Computed values

We ran r²SCAN on W5MoAl2 in P-4m2 and found that its lattice constant a is 4.978 Å and its lattice constant c is 4.946 Å.

When neutral interstitial Ni in Zr3Ti4NiSi8 in No. 6 (32-atom cell, from the pure elements) is calculated with BLYP (remark: doubtful: it includes the strain energy of another functional's geometry), the formation energy is 0.16 eV.

When a neutral Ti-on-Ge antisite defect in TiPdGe in No. 216 (24-atom cell) is calculated with r²SCAN, the calculated widest gap near the Fermi level is 0.500 eV and the calculated gap between filled and empty levels is 0.500 eV.

We ran vdW-DF-C09 on Mg4In3Ga2 in No. 12 and found that its calculated band gap is 0.00 eV.

We ran SevenNet-l3i5 (machine-learned potential) on a neutral vacant Sb site (site 1 of 2) in B2PSb in No. 160 (32-atom cell, from the pure elements) and found that its formation energy is 3.06 eV.

We ran HSE06 on In7As3Sb4 in No. 8 and found that its calculated gap between filled and empty levels is 0.048 eV.

When MgS in No. 186 is calculated with r²SCAN, the lattice constant a is 4.004 Å and the lattice constant c is 19.51 Å.

We ran HSE06 on a neutral In vacancy (site 5 of 5) in In4As3Sb in P1 (32-atom cell, from the pure elements) (remark: doubtful: it includes the strain energy of another functional's geometry) and found that its formation energy is 4.26 eV.

We ran AM05 on BaLaCuS3 in No. 11 and found that its electron effective mass is 0.59 electron masses.

We ran PBEsol+U on Si substituting for Sn in Sn2TiO4 in No. 135 (1 in 8) and found that its calculated widest gap near the Fermi level is 0.222 eV and its calculated gap between filled and empty levels is 0.222 eV. Experimentally, Sn2TiO4 (P42/mbc) has an optical gap of 1.5 eV (roughly, the onset of the photovoltage, at an unstated temperature, by surface photovoltage spectroscopy, on a powder).

When CuIn6Sb2 in No. 189 is calculated with PBEsol, the density of states within about 0.2 eV of the Fermi level is 0.446 states/eV per atom, the elastic constant C11 is 62.28 GPa, the elastic constant C12 is 69.72 GPa, the elastic constant C13 is 40.76 GPa, the elastic constant C33 is 65.54 GPa and the elastic constant C44 is 10.19 GPa.

When a neutral Nb-on-Na antisite defect in Na3NbSe4 in No. 217 (32-atom cell, from the pure elements) is calculated with HSE06 (remark: doubtful: it includes the strain energy of another functional's geometry), the formation energy is 2.81 eV.